F2 O3 Rb6 Te2 in P3m1
functional: DFT (r2SCAN)
net moment: 0.0 μB per atom

C1 N3 Ta1 in R-3c
functional: hybrid DFT (HSE06)
net moment: 0.0 μB per atom

Bi1 Cl3 in R-3
functional: r²SCAN+D4
net moment: 0.0 μB per atom

C3 Ca3 Co1 N3 in P6_3/m
functional: DFT (r2SCAN)
net moment: 0.0 μB per atom

Ca1 Ga1 Si1 in P-6m2
functional: DFT (PBEsol)
net moment: 0.0 μB per atom

Ag2(NO3)Cl in Pnma
functional: DFT (r2SCAN)
net moment: 0.0 μB per atom

AgI2Br2 in R-3m
functional: vdW-DF3-opt2
net moment: 0.0 μB per atom

Cl6 Cs2 Mn1 Sn1 in P4/mmm
functional: r²SCAN+rVV10
net moment: 0.0 μB per atom

Ca1 O3 P1 in C2/m
functional: DFT (r2SCAN)
net moment: 0.0 μB per atom

Ag1 Cl5 Cs2 Pb1 in Ima2
functional: DFT (r2SCAN)
net moment: 0.0 μB per atom

Ra2CuSe in P3m1
functional: DFT (r2SCAN)
net moment: 0.0 μB per atom

Ru3 Ti5 in Im-3m
functional: DFT (r2SCAN)
net moment: 0.0 μB per atom

Cu1 N1 Ni2 Pt1 in P4/mmm
functional: DFT (r2SCAN)
remark: the magnetic order is undecided
net moment: 0.2 μB per atom

NH4CdCl3 in Pnma
functional: r²SCAN+rVV10
net moment: 0.0 μB per atom

B3 Be1 Co1 in Pmn2_1
functional: DFT (r2SCAN)
net moment: 0.0 μB per atom

K6BaS4 in P42/nmc
functional: DFT (r2SCAN)
net moment: 0.0 μB per atom

F3 Gd1 in P6_3/mmc
functional: DFT (r2SCAN)
remark: the magnetic order is undecided
net moment: 1.8 μB per atom
experiment: F3 Gd1 (Pnma): saturation moment per atom 1.75 μB (powder, 2 K, VSM magnetometry)

YAgTe2 in P3m1
functional: hybrid DFT (HSE06)
net moment: 0.0 μB per atom

KRh2P2 in I4/mmm
functional: DFT-LDA
net moment: 0.0 μB per atom

Ag1 Br1 Te4 Zn4 in R3m
functional: r²SCAN+rVV10
net moment: 0.0 μB per atom

As3 Li7 Na2 in I4/mmm
functional: DFT (r2SCAN)
net moment: 0.0 μB per atom

CuInSnS4 in Imma
functional: DFT (r2SCAN)
net moment: 0.0 μB per atom

Re1 V1 W1 in P4mm
functional: DFT (r2SCAN)
net moment: 0.0 μB per atom

Cu7Al in Fm-3m
functional: DFT (r2SCAN)
net moment: 0.0 μB per atom